PBE0 run on tetragonal CaZn(CO₃)₂ (P4̄2₁m) finished: formation energy = -1.92 eV per atom
r2SCAN run on calcite-type SrCO3 (R-3c) finished: volume = 14.4 Å³/atom [observed: SrCO3 (Pnma): volume 12.76 Å³/atom (diffraction)]